Q: What does HSE03 give for RuNbO4 (F222)?
A: The net moment is 0.2 μB per atom.

Q: What does DFT (PBEsol) give for ordered Ga0.8Al0.2P (Cm)?
A: The theoretical widest gap near the Fermi level is 1.558 eV and the theoretical gap between filled and empty levels is 1.558 eV.

Q: What does PBE+D3(BJ) give for CdBiO2Cl (P21/m)?
A: The mean distance from Cl to its nearest neighbour is 2.532 Å.

Task: estimate the r2SCAN+rVV10 result for aluminum replacing silicon (Al_Si) (site 4 of 4) in ordered W0.75Mo0.25Si2 (P2/m) (1 in every 16 substituted) (remark: doubtful).
Answer: density of states within about 0.4 eV of the Fermi level 0.166 states/eV per atom

Task: estimate the DFT (PBEsol) result for Ga2Al3NP4 (Cm).
Answer: shortest distance between two atoms 1.917 Å

Q: What does RPBE give for CoNiB2(100) (Pmn21) (8.9 Å thick)?
A: The density of states at the Fermi level is 0.577 states/eV per atom.

Q: What does DFT (PBE) give for GaAlNP(11-20) (P3m1) (10.6 Å thick)?
A: The surface energy is 0.3 J/m².

Q: What does rev-vdW-DF2 give for a nanosheet of platinum disulfide (PtS2) (P-3m1) (3-layer slab)?
A: The hole mass (harmonic mean over directions) is 1.088 m_e.

Task: estimate the DFT (PBE) result for copper indium oxide (CuInO2) (P3m1).
Answer: volume 14 Å³ per atom
Measurements on CuInO2 (R-3m) find a volume of 13.60 Å³/atom (diffraction).

Q: What does DFT-LDA give for a (0001)-cut slab of tantalum disilicide (TaSi2) (approximately 9 Å thick, with As on the outermost Si sites)?
A: The work function is 4.6 eV.

Task: estimate the DFT (PBE) result for ordered Zr0.5Ti0.5Si2(010) (Amm2) (3.6 Å thick).
Answer: density of states within about 0.2 eV of the Fermi level 0.989 states/eV per atom

Task: estimate the HSE06@PBE result for a nanosheet of SnPtS2Se2 (Pm) (layer number N = 1) (remark: doubtful).
Answer: electron affinity 4.3 eV